Computed values

| crystal | symmetry | case | measured | method | remark | computed electronic band gap [eV] |
|---|---|---|---|---|---|---|
| CdZn7S6Se2 | P3m1 | - | - | HSE06 hybrid DFT | - | 2.48 |
| barium gold phosphide (BaAu2P4) | I4/mmm, No. 139 | - | - | r2SCAN meta-GGA | - | 0.00 |
| Au2BrI | P-42_1m, No. 113 | [110] axis strained uniaxially by -0.5% | - | DFT-LDA | - | 1.36 |
| BaTiO3 | Amm2 | +1.12% shear strain between [100] and [001] | unstrained BaTiO3 (P4mm): band gap 3.3 eV | AM05+U | - | 2.77 |
| MgSbSe2I | C2/m, No. 12 | [100] axis strained uniaxially by +1.6% | - | HISS | - | 2.22 |
| yttrium indate | Pnma, No. 62 | - | YInO3 (P63cm): band gap 3.8 eV (powder, diffuse reflectance edge) | HSE06 hybrid DFT | - | 4.30 |
| γ-TaNO | - | - | optical gap 2.15 eV (roughly, at an unstated temperature) | HISS+SOC | - | 4.02 |
| BiSbSe2Te | P21/m | - | BiSbSe2Te (phase not stated): band gap 0.3 eV (single crystal, approximate, bulk gap of topological insulator) | rVV10 | - | 0.29 |
| Zn2SnSiAs4 | I-4 | - | - | HSE06 hybrid DFT | - | 1.34 |
| intermetallic Ba2AgCu | P4/mmm, No. 123 | - | - | MS1 | - | 0.00 |
| 3R-moly disulfide | - | +3% strain along [11-20], no Poisson relaxation | - | GFN1-xTB (tight binding) | doubtful: it relaxed to a cell whose proportions differ from the given one's by over 8% | 0.86 |
| yttrium copper carbide (YCuC2) | Amm2, No. 38 | - | - | SCAN | - | 0.00 |
| AlIn2Se2S2 | C2/m, No. 12 | - | - | HSE03 | - | 0.00 |
| AgCr2BiCl8 | I422 | - | - | r²SCAN+rVV10 | not the ground state | 1.46 |
| B8 baria | - | - | BaO (rocksalt, Fm-3m): band gap 4.0 eV | WC | - | 2.38 |
| SiGeO4 | Pnc2, No. 30 | - | - | r²SCAN+D3(BJ)-ATM | - | 4.35 |
| Ga3PAs2 | Imm2, No. 44 | - | - | mBJ | - | 1.95 |
| HgBe3S2Se2 | Pmm2, No. 25 | (001) biaxial strain, ε = +1.6% | - | HSE06 hybrid DFT | - | 2.46 |
| GeSnO4 | Cmmm, No. 65 | - | - | HSEsol | - | 2.82 |
| chromium titanium cobalt silicide (CrTiCoSi) | F-43m, No. 216 | lattice fixed to that of CrMnCoSi | - | PBEsol+DMFT | - | 0.00 |
| Zn2RuGa3 | R-3m | - | - | HSE06 hybrid DFT | - | 0.00 |
| strontium aluminum tantalate | P4/mmm, No. 123 | - | - | DFT-LDA | - | 0.98 |
| BiLuO3 | R3c | - | - | DD-RSH-CAM | - | 5.05 |
| BaAg2SiS4 | I222, No. 23 | lattice fixed to that of BaAg2SiSe4 | unstrained BaAg2SiS4 (I-42m): band gap 2.2 eV (powder, diffuse reflectance) | HSE06 hybrid DFT | - | 1.90 |